1. Pb4FeRuTa2O12 (I4/mmm, #139): HSE06 hybrid DFT net moment 0.3 μB/atom
2. VPtSe2Te2 (Cm, #8), sheet, 2L: vdW-DF-cx net moment 0.1 μB/atom
3. alpha′-CoFe(1 1 0) slab, 10.0 Å thick layer: DFT (PBEsol) net moment 2.3 μB/atom
4. rock-salt manganous oxide: DFT-LDA (remark: not the ground state) net moment 2.4 μB/atom
5. TiFeS2 (P-3m1), (10-10) surface, 5.8 Å film: vdW-DF2 (remark: doubtful) net moment 0.5 μB/atom
6. cobalt metal (Co), (0001) film, around 8 Å in thickness: DFT (PBE) net moment 1.7 μB/atom
7. TiAu3 (I4/mmm), (100) surface, 8.5 Å film: DFT (PBEsol) net moment 0.1 μB/atom
8. CrAu4 intermetallic (I4/m, #87), (1 1 0) surface, 4.6 Å thick layer: RPBE net moment 0.8 μB/atom
9. VMn2Si (Fm-3m), (110) surface, 7.9 Å film: DFT (PBEsol) (remark: doubtful) net moment 0.4 μB/atom
10. FeNi3S4 (iron nickel sulfide), sheet: DFT-LDA net moment 0.1 μB/atom
11. HfCoNiSi2 (hafnium cobalt nickel silicide) (I-4m2, #119): WC net moment 0.0 μB/atom
12. Fe2PtNi intermetallic (Pmmm, #47), (1 1 0) surface, 8.5 Å thick layer: DFT-LDA net moment 1.6 μB/atom
13. cobaltous chloride (CoCl2) (P-3m1, #164): TPSS net moment 1.0 μB/atom
14. Ti2MnOs intermetallic (Fm-3m, #225): DFT-LDA net moment 0.1 μB/atom
15. tetrataenite (NiFe), (1 1 0) surface, 5.2 Å thick layer: RPBE (remark: doubtful: the k-mesh, or the interpolation on it, may be too coarse) net moment 1.8 μB/atom
16. FeBiI (Pmn21), (100) surface, 9.3 Å film: DFT (PBEsol) net moment 0.6 μB/atom
17. L12 TiCo3 (Pm-3m, #221): DFT (PBEsol) (remark: doubtful) net moment 0.7 μB/atom
18. W2MoCrN4 (tungsten molybdenum chromium nitride) (Cm, #8), (0 1 0) surface, 5.7 Å thick layer: DFT (PBEsol) net moment 0.0 μB/atom
19. CoCu intermetallic (P-6m2, #187), (11-20) surface, 8.6 Å thick layer: DFT (PBE) net moment 0.8 μB/atom
20. Cs2CrFeCl6 (C2/m): LDA+U net moment 0.8 μB/atom
21. CdMnCl4 (cadmium manganese chloride) (P2/m, #10): HSE06 hybrid DFT net moment 0.8 μB/atom
22. chromous fluoride (CrF2) (P21/c, #14), (0 1 0) surface, 4.6 Å thick layer: DFT (PBEsol) net moment 1.3 μB/atom
23. FeCo2Ni intermetallic (P4/mmm, #123), (1 1 0) surface, 3.5 Å thick layer: vdW-DF-cx net moment 1.8 μB/atom
24. RuCoGeSi(0 0 1) slab (P21, #4), 4.7 Å thick layer: DFT-LDA net moment 0.2 μB/atom
25. iron platinum (FePt), (110) film, ~8 Å thick, outermost Fe replaced by Mo: DFT (PBE) (remark: doubtful) net moment 0.4 μB/atom
26. fcc elemental iron(0 0 1) slab, 3.5 Å thick layer: DFT (PBE) (remark: not the ground state) net moment 2.8 μB/atom
27. GeCr2SiSe6 (R3, #146): r2SCAN meta-GGA net moment 0.6 μB/atom
28. Cu2Sb-type manganese aluminum germanide (P4/nmm, #129): PW91 net moment 0.6 μB/atom; vs lab value: net moment 0.567 μB/atom (extrapolated to 0 K, by magnetisation measurements, on a single crystal)
29. WMnCo2P2 (tungsten manganese cobalt phosphide) (Pmn21, #31), (1 0 0) surface, 7.1 Å thick layer: DFT (PBEsol) net moment 0.4 μB/atom
30. Ni (Fm-3m), (001) surface, 8.7 Å film: WC net moment 0.7 μB/atom
31. WCo3 intermetallic (Pmmm, #47): DFT (PBE) net moment 0.6 μB/atom
32. PdNi4 intermetallic (R-3m, #166), (10-11) surface, 8.9 Å thick layer: DFT (PBE) net moment 0.6 μB/atom